| Crystal | Symmetry | Functional | Remark | Result | lab value |
|---|---|---|---|---|---|
| Bi2PbO4Br2 | I4/mmm, tetragonal | r²SCANh | - | calculated least direct gap 1.55 eV; density 8.39 g/cm³; energy above competing phases 77 meV/atom | - |
| CuOHCl | P21/c, monoclinic | r²SCAN+rVV10 | - | calculated least direct gap 0.98 eV | - |
| AgTlTe | Pnma, orthorhombic | HSEsol | - | calculated least direct gap 0.97 eV; density 8.97 g/cm³; energy above competing phases -14 meV/atom | - |
| ordered Cs0.5K0.5ICl | I4mm, tetragonal | HSE06 | - | calculated least direct gap 2.96 eV | - |
| ordered K0.5Na0.5BO2 | P21/m, monoclinic | HSE06 | - | calculated least direct gap 5.82 eV; density 2.20 g/cm³ | - |
| MgSiF6 (magnesium hexafluorosilicate) | Fm-3m, cubic | HSE06 | - | calculated least direct gap 10.02 eV | - |
| Au3O5C | P-1, triclinic | HSE06 | - | calculated least direct gap 1.67 eV | - |
| BiAu2KP2 | C2/c, monoclinic | HSE06 | - | calculated least direct gap 0.90 eV | - |
| YLiTeSe | C2/m, monoclinic | HSE06 | - | calculated least direct gap 2.10 eV; density 4.54 g/cm³ | - |
| BiLi4Se2I3 | P3m1, trigonal | HSE06 | - | calculated least direct gap 2.06 eV | - |
| CdIrLiH6 | F-43m, cubic | HSE06 | - | calculated least direct gap 5.21 eV | - |
| VZr2I6 | R-3m, rhombohedral | r²SCAN+rVV10 | - | calculated least direct gap 0.84 eV | - |
| LaAc3Fe4O12 | R32 | r²SCAN+U | - | calculated least direct gap 2.76 eV | - |
| IrTeI | C2/m, monoclinic | HSE06 | - | calculated least direct gap 1.48 eV | - |
| Ti2Y2O5Se2 | I4/mmm, tetragonal | HSE06 | - | calculated least direct gap 1.30 eV | - |
| CuGeO3 (copper germanate) | P21/c, monoclinic | r²SCAN | - | calculated least direct gap 1.33 eV | CuGeO3 (dehydrated dioptase type, R-3): band gap 3.47 eV (powder, 300 K, UV-VIS reflectance) |
| Ba2MgB6O12 | R-3 | r²SCAN | - | calculated least direct gap 6.45 eV | - |
| Be2NF | Pmmn | r²SCAN+rVV10 | - | calculated least direct gap 5.47 eV | - |
| BeAl2O4 (beryllium aluminate) | P-4, tetragonal | PBE | - | calculated least direct gap 6.11 eV | BeAl2O4 (Pnma): band gap 9.0 eV (single crystal, 300 K, estimate from VUV reflection and luminescence excitation spectra) |
| ZnTe (zinc telluride) | F-43m, cubic | HSEsol | - | calculated least direct gap 2.22 eV; density 5.72 g/cm³; energy above competing phases -383 meV/atom | band gap 2.26 eV (298 K), density 5.6 g/cm³ (zincblende, 300 K) |
| NbCd2LuO6 | R3, rhombohedral | HSE06 | - | calculated least direct gap 4.08 eV; density 7.41 g/cm³; energy above competing phases 45 meV/atom | - |
| Ag3BiS2Cl2 | R-3m | HSE06 | - | calculated least direct gap 2.04 eV | - |
| CdNaRbTe2 | I-4m2, tetragonal | HSEsol | - | calculated least direct gap 1.79 eV; density 4.66 g/cm³; energy above competing phases 17 meV/atom | - |
| VI2 (vanadium diiodide) | P2/m, monoclinic | HSE06 | - | calculated least direct gap 3.22 eV | - |
| hexagonal strontium nickelate | P63/mmc, hexagonal | r²SCAN+U | - | calculated least direct gap 1.94 eV | - |
| LuTaN3 | Pbam | HSE06 | - | calculated least direct gap 2.39 eV | - |
| TlFeBr4 | Pnna | r²SCAN+rVV10 | - | calculated least direct gap 1.69 eV | - |
| RbEr(SO4)2 | R32 | HSE06 | 4f levels left out | calculated least direct gap 7.75 eV | - |
| KCuSc2S4 | Cmcm | HSE06 | - | calculated least direct gap 1.85 eV | - |
| SrKSbF6 | P3, trigonal | HSE06 | - | calculated least direct gap 6.43 eV | - |
| C6H3O2NCl2 | P21/m, monoclinic | r²SCAN+D4 | - | calculated least direct gap 2.61 eV | - |
| AuLiCl2 | P63/mmc, hexagonal | HSE06 | - | calculated least direct gap 4.34 eV | - |